We ran MS2 on Zr<sub>2</sub>NbC<sub>2</sub>N [P-3m1, no. 164] and found that its volume is 12.1 Å³/atom.

When Zr<sub>2</sub>MoAu [Fm-3m, no. 225] (ε<sub>biax</sub> = +3% in the (001) plane) is calculated with HISS, the volume is 19.5 Å³/atom.

When Cs<sub>2</sub>SrSn<sub>2</sub>Se<sub>2</sub>S<sub>2</sub> [C2/m, no. 12] is calculated with r2SCAN, the volume is 34.2 Å³/atom.

As measured, Sb (R-3m) has a volume of 30.14 Å³/atom (diffraction). We ran PET-OMat-S (machine-learned potential) on antimony [I4/mmm, no. 139] (remark: doubtful: it relaxed to a cell whose proportions differ from the given one's by over 8%) and found that its volume is 27.7 Å³/atom.